1. Al1 O6 Sc2 Y1 (space group No. 187), external pressure of 16 GPa: PBE (remark: doubtful) harmonic average of the effective mass of holes over crystal directions 1.996 m_e
2. Al1 O3 Y1 (space group No. 146): PBE atomic volume 12.3 Å^3/atom; vs observed: Al1 O3 Y1 (P63/mmc): volume 12.34 Å³/atom (diffraction)
3. As3 In5 P2 (space group No. 44): r2SCAN maximum first-shell In–neighbour separation r_max 2.644 Å
4. AlVAs2I2 (space group Amm2), +3% uniaxial strain along [100], other dimensions held: LDA magnetic moment 0.00 Bohr magnetons per atom
5. Sn1 Te2 Zn1, nanosheet, under an in-plane biaxial strain of +3%: LAK calculated minimum direct band gap 1.463 eV
6. LiNbO3-type MgSiO3, -2.4% [1-100] uniaxial strain: PBE+D3(BJ) calculated minimum direct band gap 5.336 eV; vs observed: unstrained MgSiO3 (enstatite, Pbca): band gap 8.8 eV (300 K, normal-incidence specular reflectance)
7. C1 Ge11 (space group No. 156), -0.8% biaxial strain parallel to (0001): r2SCAN DOS within ~0.4 eV of EF 0.066 states/eV per atom, strain energy per atom 1.741 meV per atom, ⟨σ∥⟩ (tension positive) -1.527 GPa
8. Mo1 N1 (space group No. 194): r2SCAN DOS within ~0.2 eV of EF 0.349 states/eV per atom